First-principles data

[DFT-PBE] ordered TiSi0.5Ge0.5 (Pmmm, orthorhombic), +3% (001) biaxial strain, out-of-plane dimension fixed: DOS within ~0.2 eV of E_F = 0.625 states/eV per atom, average band velocity magnitude at E_F = 3.577 10⁵ m/s, elastic strain energy = 25.89 meV/atom, mean biaxial stress (tension positive) = 8.349 GPa
[DFT (LDA)] ReSSe (P-3m1, trigonal), biaxial ε_∥ = +3%, (0001) plane: DOS within ~0.2 eV of E_F = 1.097 states/eV per atom
[PBEsol+D3(BJ)] GaSbI (P-3m1, trigonal): DOS within ~0.2 eV of E_F = 0.396 states/eV per atom
[DFT-PBEsol] Cd4ZnO5 (I4/mmm) (remark: doubtful): DOS within ~0.2 eV of E_F = 0.054 states/eV per atom
[DFT-PBEsol] Na2AsF (P-6m2, hexagonal), pressurized to 5 GPa: DOS within ~0.2 eV of E_F = 0.135 states/eV per atom
[DFT-PBE] TiTaMo4 (P2/m, monoclinic), biaxial ε_∥ = -1.5%, (001) plane: DOS within ~0.2 eV of E_F = 0.821 states/eV per atom, elastic strain energy = 7.257 meV/atom, mean biaxial stress (tension positive) = -4.734 GPa
[DFT (LDA)] HfNbTa2Si2 (Amm2, orthorhombic), pressurized to 6 GPa: DOS within ~0.2 eV of E_F = 0.653 states/eV per atom
[DFT-PBEsol] PtLiSi (F-43m), +3% biaxial strain in the (001) plane, other dimensions held: DOS within ~0.2 eV of E_F = 0.458 states/eV per atom, average band velocity magnitude at E_F = 8.002 10⁵ m/s, elastic strain energy = 18.81 meV/atom, mean biaxial stress (tension positive) = 6.442 GPa
[DFT-r2SCAN] Sr2TiRuO6 (P4/mmm, tetragonal), pressurized to 10 GPa (remark: doubtful): DOS within ~0.2 eV of E_F = 0.133 states/eV per atom, spin polarization near the Fermi level = -81.32 %
[DFT-r2SCAN] osbornite (TiN), +1.5% uniaxial deformation along [111]: DOS within ~0.2 eV of E_F = 0.418 states/eV per atom, average band velocity magnitude at E_F = 7.138 10⁵ m/s
[DFT-PBEsol] AgCu2Co (P-6m2), on the lattice of AgCu2Al: DOS within ~0.2 eV of E_F = 0.789 states/eV per atom, average band velocity magnitude at E_F = 3.741 10⁵ m/s, spin polarization near the Fermi level = -57.00 %, highest spin moment of any atom = 1.693 μB, direction-averaged ω_p = 6.238 eV, Drude plasma frequency for light polarized in the basal plane = 6.204 eV
[WC] VH2 (Fm-3m), on the lattice of TiH2: DOS within ~0.2 eV of E_F = 0.593 states/eV per atom, average band velocity magnitude at E_F = 2.888 10⁵ m/s, highest spin moment of any atom = 0.000 μB
[TPSS] W2Rh3Co3 (Amm2, orthorhombic): DOS within ~0.2 eV of E_F = 0.552 states/eV per atom, spin polarization near the Fermi level = -16.98 %, highest spin moment of any atom = 0.755 μB
[LAK] B2 VRu (Pm-3m): DOS within ~0.2 eV of E_F = 1.490 states/eV per atom, average band velocity magnitude at E_F = 3.088 10⁵ m/s
[RPBE+D3] ordered P2S1.5Se1.5 (Cm, monoclinic), biaxial ε_∥ = -1.2%, (001) plane (remark: doubtful): DOS within ~0.2 eV of E_F = 0.081 states/eV per atom
[DFT-PBEsol] Ag3In4Sn (Pm, monoclinic), -1% uniaxial deformation along [001]: DOS within ~0.2 eV of E_F = 0.375 states/eV per atom, elastic strain energy = 0.319 meV/atom, σ_uniaxial (tensile > 0) = -0.332 GPa
[DFT-PBE] La2Ni2In (P4/mbm): DOS within ~0.2 eV of E_F = 0.701 states/eV per atom
[DFT-r2SCAN] LiInOTe (Pmm2), +1.6% biaxial strain in the (001) plane, other dimensions held: DOS within ~0.2 eV of E_F = 0.198 states/eV per atom, average band velocity magnitude at E_F = 4.277 10⁵ m/s
[rev-vdW-DF2] Hf4CN3 (Pm-3m, cubic): DOS within ~0.2 eV of E_F = 0.266 states/eV per atom
[DFT-PBE] TiSnSe4, freestanding sheet, in-plane strain: +1.6%, biaxial (remark: doubtful): DOS within ~0.2 eV of E_F = 0.246 states/eV per atom
[DFT-r2SCAN] half-Heusler ErNiSb (F-43m): DOS within ~0.2 eV of E_F = 2.064 states/eV per atom, average band velocity magnitude at E_F = 0.188 10⁵ m/s, spin polarization near the Fermi level = -98.93 %, highest spin moment of any atom = 2.884 μB
[DFT-PBEsol] CsScBr2Cl (P4/mmm, tetragonal), biaxial ε_∥ = +1.5%, (110) plane: DOS within ~0.2 eV of E_F = 0.542 states/eV per atom, elastic strain energy = 2.250 meV/atom, mean biaxial stress (tension positive) = 0.865 GPa
[DFT-r2SCAN] Hf3TiCN3 (P4mm), +2% biaxial strain in the (110) plane: DOS within ~0.2 eV of E_F = 0.306 states/eV per atom, mean biaxial stress (tension positive) = 10.76 GPa
[WC] C15 NaPt2 (Fd-3m): DOS within ~0.2 eV of E_F = 0.405 states/eV per atom
[DFT-r2SCAN] AlB2-type YB2: DOS within ~0.2 eV of E_F = 0.285 states/eV per atom, average band velocity magnitude at E_F = 6.515 10⁵ m/s, modulus of rigidity (Hill average) = 157.7 GPa, Hill-averaged Young's modulus = 360.0 GPa, elastic tensor component C11 = 370.4 GPa, elastic tensor component C12 = 48.58 GPa
[optB88-vdW] PtPd2Ni3Si3 (Pm, monoclinic), biaxial ε_∥ = +1%, (001) plane: DOS within ~0.2 eV of E_F = 0.252 states/eV per atom, elastic strain energy = 1.372 meV/atom, mean biaxial stress (tension positive) = 1.607 GPa
[DFT-r2SCAN] MnSi (P63/mmc, hexagonal), initially wurtzite: DOS within ~0.2 eV of E_F = 0.472 states/eV per atom, average band velocity magnitude at E_F = 5.118 10⁵ m/s, spin polarization near the Fermi level = -16.73 %, highest spin moment of any atom = 2.984 μB [observed: MnSi (cubic B20, P213): ordered moment 0.4 μB (for Mn, 0 K)]
[DFT-r2SCAN] NbWAs2P2 (Cm, monoclinic), -3% uniaxial deformation along [001]: DOS within ~0.2 eV of E_F = 0.405 states/eV per atom, elastic strain energy = 10.59 meV/atom, σ_uniaxial (tensile > 0) = -6.842 GPa
[DFT-PBE] NbWS3Se (P3m1, trigonal), +1% uniaxial deformation along [11-20]: DOS within ~0.2 eV of E_F = 0.445 states/eV per atom
[vdW-DF-C09] Ti2SSe2Te (Cm), on the lattice of Hf2SSe2Te (remark: doubtful): DOS within ~0.2 eV of E_F = 0.227 states/eV per atom
[SCAN] GeTa2C2Sn (P3m1, trigonal): DOS within ~0.2 eV of E_F = 0.486 states/eV per atom
[DFT-PBE] ordered PtGe0.5Si0.5 (Pmn21, orthorhombic), +0.75% uniaxial deformation along [010]: DOS within ~0.2 eV of E_F = 0.231 states/eV per atom